Vanadium on the Ti site in magnesium dititanate (C2/c, no. 15) (1 in every 12 substituted) was studied in HSE06, where its substitution energy equals 1.83 eV.
Within r²SCAN, Ga on the Al site (Ga(Al)) (site 2 of 3) in Al4CuIr3La2 (C222, no. 21) (1 in every 12 substituted) is found to have a density of states within about 0.4 eV of the Fermi level of 0.615 states/eV per atom.
Within r2SCAN+rVV10, the (001) surface of SrNi4P2 (P42/mnm) (5.2 Å film) is found to have a work function of 3.39 eV.
Within r²SCAN, Al6FeSi2 (10-10) (P-62m, no. 189) (11.5 Å thick film) is found to have a mean distance to the nearest neighbour of 2.457 Å, a distance between the film's outermost nuclei of 9.755 Å and a shortest distance between two atoms of 2.362 Å.
Ge3MgSr (Cmcm, no. 63) was studied in LDA (remark: doubtful: it includes the strain energy of another functional's geometry), where its energy of formation equals -0.36 eV per atom.
Within GGA-PBEsol, a neutral Sn interstitial in PdSnTe4 (P2/m) (24-atom cell, from the pure elements) is found to have a defect formation energy of 1.27 eV.
Co3Ni3Pd2 (R3m, no. 160) was studied in OFR2, where its net moment equals 0.99 μB per atom.
Within r2SCAN+SOC, AlNb2Sb3 (P-4m2, no. 115) is found to have a density of states within about 0.4 eV of the Fermi level of 0.248 states/eV per atom.
GaMgZn (11-20) (P-6m2, no. 187) (13.0 Å thick film) was studied in HSEsol, where its density of states within about 0.2 eV of the Fermi level equals 0.322 states/eV per atom.
Ir on the Al site (Ir(Al)) in AlCTi2 MAX phase (P6_3/mmc, no. 194) (1 in every 8 substituted) was studied in GGA-PBEsol, where its substitution energy equals 0.72 eV.
β-chromium(III) arsenate was studied in HSE06, where its calculated widest gap near the Fermi level equals 3.849 eV, its calculated gap between filled and empty levels equals 3.849 eV and its largest spin moment on one atom equals 2.575 μB.
Within MACE-MPA-0 (machine-learned potential), Al on the Sn site (Al(Sn)) in La2O6SnSr (P2_1/c, no. 14) (1 in every 4 substituted) is found to have a substitution energy of -2.27 eV.
Within r2SCAN+SOC, AgAl2Au2Ca (11-20) (P-3m1, no. 164) (4.4 Å thick film) is found to have a calculated band gap of 0.00 eV.
Within MACE-MPA-0 (machine-learned potential), Cl4Cu2KTl (I222, no. 23) is found to have a volume of 29.5 Å³ per atom.
Within HSE06+D3(BJ), Te on the Se site (Te(Se)) in beta-indium(II) selenide (P6_3/mmc, no. 194) (1 in every 16 substituted) is found to have a calculated widest gap near the Fermi level of 1.222 eV and a calculated gap between filled and empty levels of 1.222 eV. Measurements on InSe (P63/mmc) find a band gap of 1.34 eV (as the energy of the lowest free exciton, at 17 K, by optical absorption, on a single crystal).
Bi substituting for Te (next to 4 Zn) in Mg2Zn4Se3Te3 (Cm) (1 in 9) was studied in MACE-MPA-0 (machine-learned potential), where its substitution energy equals 1.67 eV.
Bi2O6Zn (11-20) (P-31m, no. 162) (8.2 Å thick film) was studied in GGA-PBEsol, where its electron affinity equals 6.99 eV.
Cd2Hg2SeTe2S (Cm) was studied in r²SCAN, where its volume equals 31.3 Å³ per atom.
Au on the Pd site (Au(Pd)) (next to 7 Mg, 6 Pd and 1 Sn) in Mg5Pd6Sn (P2/m, no. 10) (1 in every 12 substituted) was studied in HISS, where its density of states within about 0.4 eV of the Fermi level equals 0.289 states/eV per atom.
Within SOGGA, Ir on the Co site (Ir(Co)) in CoW (P6_3/mmc, no. 194) (1 in every 18 substituted) is found to have a density of states within about 0.4 eV of the Fermi level of 0.906 states/eV per atom.
Within r²SCAN, a neutral Pd monovacancy (V(Pd)) (13-fold site) in BLa2Pd4Rh2 (P4/mmm, no. 123) (36-atom supercell, elemental reference states) is found to have a defect formation energy of 1.36 eV.
Within optB88-vdW, RhPt2Sn4 (C2/m) is found to have a density of states within about 0.4 eV of the Fermi level of 0.366 states/eV per atom.
Within r²SCAN, a neutral Ni-on-Ag antisite (Ni(Ag)) in AgAl4Ni3 (P4/mmm, no. 123) (32-atom supercell, elemental reference states) is found to have a defect formation energy of -0.62 eV.
Within GGA-PBEsol, a thin film exposing the (001) face of LaRuSn (~10 Å thick, indexed on the ordered crystal's axes, outermost La replaced by Lu) is found to have a work function of 3.37 eV.